Be2HgZn2Se5 (space group R3m), +1.5% uniaxial strain along [11-20] by DFT-r2SCAN -> mean atomic volume 21.9 A^3/atom
Ag7Al3 (space group C2/m), +0.75% shear strain between [001] and [010] by SevenNet-l3i5 (machine-learned potential) -> elastic strain energy 0.052 meV per atom, τ_shear 0.128 GPa
MgZrNi2 (space group P42/mmc) by vdW-DF2 (remark: doubtful: it includes the strain energy of another functional's geometry) -> formation energy per atom -0.35 eV atom⁻¹
Al1 Ti5 (space group Cmmm), biaxially strained by +1.6% in the (001) plane, cell otherwise fixed by DFT-r2SCAN -> elastic strain energy 5.393 meV per atom, mean biaxial stress (tension positive) 3.850 GPa
N1 Pt1 Ti2 V1 (space group P4/mmm), (110)-plane biaxial strain: -0.5% by PBEsol+DMFT -> largest lasting magnetic moment of any d shell in the paramagnetic regime 0.661 μ_B, maximum instantaneous local moment of a d shell 1.957 μ_B, quasiparticle mass enhancement 1/Z 1.541
SiO2 (space group P1), -1% uniaxial strain along [100] by DFT-HSE06 -> mean atomic volume 17.0 A^3/atom; vs observed: unstrained SiO2 (P1): volume 14.74 Å³/atom (diffraction)
Mo5 N3 Nb1 (space group P3m1) by DFT-PBEsol -> DOS near E_F (about ±0.2 eV) 0.551 states/eV per atom
As2 Ba3 S8 (space group P-3m1) by HLE16 (remark: doubtful) -> m_h* (harmonic average over directions) 0.990 m_0
divanadium pentoxide (V2O5) (space group I4/mmm) by DFT-r2SCAN -> m_h* (harmonic average over directions) 1.893 m_0
Sn2GeSeTe2 (space group P3m1) by HLE17 -> electron band mass 0.25 m_0
Mg1 Mn5 Te6 (space group P3m1) by MVS -> magnetic moment 2.08 μB/atom
I1 O6 Rh1 Sr1 (space group P312) by DFT-HSE06 (remark: doubtful: two programs disagree under PBEsol) -> theoretical minimum direct energy gap 3.969 eV
Li2MnCl4 (space group I-42m), spins up-up-down by DFT-HSE06 -> maximum atom-resolved spin moment 4.508 μ_B, relative total energy (ferromagnetic start = 0) -0.319 meV per Mn atom
Al1 Ba1 Ir1 Zr1 (space group F-43m) by HSEsol (remark: doubtful: the gap is so narrow that the bands may be inverted) -> m_h* (harmonic average over directions) 0.175 m_0
C5 Hf1 Nb4 (space group R-3m) by SevenNet-l3i5 (machine-learned potential) -> bulk modulus 280 GPa
Ir2 Pd1 Si2 (space group P-3m1) by RPA@r²SCAN (remark: doubtful: it includes the strain energy of another functional's geometry) -> formation energy per atom -0.48 eV atom⁻¹
Ni7 Pt1 (space group P-6m2) by DFT-PBEsol -> C44 60.68 GPa, Poisson's ratio ν_H in the Hill approximation 0.339, longitudinal acoustic velocity (polycrystalline average) 5.521 km/s, polycrystalline shear wave velocity 2.725 km/s, Debye temperature derived from elastic moduli 408.2 K
CsGaTe2 (space group Ama2), +2.25% shear strain between [100] and [001] by MN12-SX -> theoretical E_g 1.96 eV
Au3 Ni1 Sn3 (space group R-3) by DFT-HSE06 -> formation energy per atom 0.00 eV atom⁻¹
hexagonal close-packed nickel, [0001], [1-100] shear strain component = +0.75% by LAK -> theoretical E_g 0.00 eV; vs observed: unstrained Ni (phase not stated): band gap 0 eV (a metal, no gap)
HfTiO4 (space group P-421m), -0.8% biaxial strain in the (001) plane by DFT-HSE06 -> theoretical E_g 3.97 eV; vs observed: HfTiO4 (orthorhombic, Pbcn): optical gap 3.42 eV (film, annealed, indirect allowed transition, XPS Hf:Ti 0.38:0.62, optical absorption)
Br3 C1 F3 Ge1 (space group C2/m) by rVV10 -> electron band mass 1.66 m_0
Ba1 H1 Mg1 N1 (space group P63mc) by r²SCAN+D3(BJ) -> formation energy per atom -0.57 eV atom⁻¹
Al4 Ga1 N2 P3 (space group R3m), (10-10)-plane biaxial strain: -0.8% by PET-MAD-S 1.6 (machine-learned potential) -> mean atomic volume 16.1 A^3/atom